Simulation summary

Measurements on Re2P (Pnma) find a bulk modulus of 304 GPa (powder). Calculations on orthorhombic Re$_{2}$P (space group Pnma, #62) with vdW-DF-cx yield a bulk modulus of 319 GPa.

Experiment gives Be3Al2Si6O18 (P6/mcc) a formation enthalpy of -9007 kJ/mol (beryl, 298 K). Calculations on hexagonal Be$_{3}$Al$_{2}$Si$_{6}$O$_{18}$ (space group P6/mcc, #192) with r2SCAN0 yield an E$_{f}$ of -3.1 eV atom⁻¹.

Calculations on hexagonal Ti$_{2}$CS (space group P6$_{3}$/mmc, #194) with HSE06+D3 yield a second-order elastic constant C$_{33}$ of 436 GPa, a second-order elastic constant C$_{44}$ of 208 GPa and a second-order elastic constant C$_{66}$ of 139 GPa.

With r2SCAN0, we obtain for AsSe$_{2}$Tl (space group P2$_{1}$/c) a calculated band gap E$_{g}$ of 2.5 eV.

Calculations on full-Heusler Co$_{2}$MnGe with optB88-vdW yield a V/N of 12 Å³/atom.

As measured, In2O3 (Ia-3) has a volume of 12.94 Å³/atom (diffraction). Calculations on bixbyite In2O3 (space group Ia-3) with PBE+D3 yield a V/N of 13 Å³/atom.

In the lab, K4Si23 (Pm-3n) shows a volume of 20.24 Å³/atom (diffraction). With MS2, we obtain for type-I clathrate K$_{4}$Si$_{23}$ a V/N of 20 Å³/atom.

Measurements on Mg3Bi2 (P-3m1) find a = 4.675, c = 7.416 Å (α (low-temperature), La2O3 type). With LDA, we obtain for trigonal Mg$_{3}$Bi$_{2}$ an a-axis length of 4.604 Å and a unit cell dimension c of 7.269 Å.

When MgAl2O4 (Fd-3m) is measured, the highest zone-centre phonon is 768 cm⁻¹ (cubic spinel, single crystal, confocal Raman). With PET-OMat, harmonic, on a structure that the potential relaxed and DFT didn't, we obtain for MgAl2O4 spinel (space group Fd-3m) (remark: without LO-TO splitting) an ω$_{max}$(Γ) of 734 cm-1.

With OFR2, we obtain for monoclinic AsSeI (space group P2$_{1}$/c, #14) an E$_{f}$ of -0.2 eV atom⁻¹.

As measured, Ni3TeO6 (R3) has a formation enthalpy of -1265 kJ/mol (powder, 298 K, transpiration vapour pressure). With HSE06+D3, we obtain for rhombohedral Ni$_{3}$TeO$_{6}$ (space group R3, #146) (remark: D3 may have made this false) an E$_{f}$ of -1.3 eV atom⁻¹.

Experiment gives CuGaTe2 (I-42d) a bulk modulus of 51.5 GPa (from speeds of sound). With PET-OMat, Reuss's bound at 300 K, on a structure that the potential relaxed and DFT didn't, we obtain for chalcopyrite CuGaTe$_{2}$ a bulk modulus of 45 GPa.

In experiments on YSi (Cmcm), a = 4.251, b = 10.526, c = 3.826 Å (on the paper's own axes). With HSE06+D3, we obtain for CrB-type YSi (space group Cmcm) an a-axis length of 4.214 Å, a lattice constant b of 10.385 Å and a unit cell dimension c of 3.761 Å.

When Mg2Si (Fm-3m) is measured, the formation enthalpy is -67 kJ/mol. With HSEsol, we obtain for antifluorite Mg$_{2}$Si an E$_{f}$ of -0.2 eV atom⁻¹.

In the lab, Sb2S3 (Pnma) shows a bulk modulus of 26.9 GPa (pressure-volume equation of state). With rev-vdW-DF2, we obtain for orthorhombic Sb$_{2}$S$_{3}$ a bulk modulus of 30 GPa.

In the lab, TaB2 (P6/mmm) shows a volume of 8.90 Å³/atom (diffraction). With PBE, we obtain for AlB2-type TaB$_{2}$ a V/N of 9 Å³/atom.

When Na2W2O7 (Cmce) is measured, the static permittivity is 8.1 (ceramic, microwave frequency). With HSE06, we obtain for Na2W2O7 (space group Cmce) an ε$_{s}$ of 9.

With r2SCAN, we obtain for orthorhombic ZnSb (space group Pbca, #61) an atomisation energy per atom of 2.08 eV atom⁻¹.

Experimentally, TbScO3 (Pnma) has a band gap of 5.61 eV (film, ellipsometry). Calculations on orthorhombic TbScO$_{3}$ (space group Pnma, #62) with vdW-DF-cx (remark: 4f levels left out) yield a calculated band gap E$_{g}$ of 4.5 eV.

With revPBE+D3, we obtain for rhombohedral PtTe (space group R-3m, #166) a longitudinal sound velocity of 3.34 km s⁻¹, a shear wave velocity of 1.66 km s⁻¹ and a Debye characteristic temperature of 191 K.

As measured, TiBe12 (I4/mmm) has a bulk modulus of 136 GPa (ceramic, ultrasonic velocity). Calculations on tetragonal TiBe$_{12}$ with AM05 yield a bulk modulus of 128 GPa.

In the lab, Zn2SiO4 (R-3) shows a volume of 12.52 Å³/atom (diffraction). With r2SCAN+D3, we obtain for willemite (Zn$_{2}$SiO$_{4}$) a V/N of 12 Å³/atom.

Experimentally, LiZnNbO4 (P4322) has a = 6.098 Å (tetragonally distorted spinel). Calculations on tetragonal spinel LiZnNbO$_{4}$ (space group P4$_{3}$22, #95) with r2SCAN+D4 yield an a-axis length of 6.059 Å and a unit cell dimension c of 8.328 Å.

Experimentally, SmNbO4 (C2/c) has a band gap of 4.95 eV (monoclinic fergusonite, powder, UV-vis diffuse reflectance). With revPBE+D3, we obtain for monoclinic SmNbO$_{4}$ (space group C2/c, #15) (remark: 4f levels left out) a calculated band gap E$_{g}$ of 3.8 eV.